Simulation summary

SevenNet-0 (machine-learned potential) predicts that AgNiAl3 in P3m1, #156 has a shear modulus (Hill average) of 25.88 GPa, a Young's modulus (Hill average) of 72.07 GPa, an elastic constant C11 of 151.5 GPa, an elastic constant C12 of 104.9 GPa, an elastic constant C13 of 87.01 GPa and an elastic constant C33 of 145.1 GPa.

PET-OMAD-S (machine-learned potential) predicts that rhombohedral nickel subsulphide (-1.6% uniaxial deformation along [11-20]) has a volume of 12.8 Å³/atom. Experimentally, unstrained Ni3S2 (R32) has a volume of 13.50 Å³/atom (diffraction).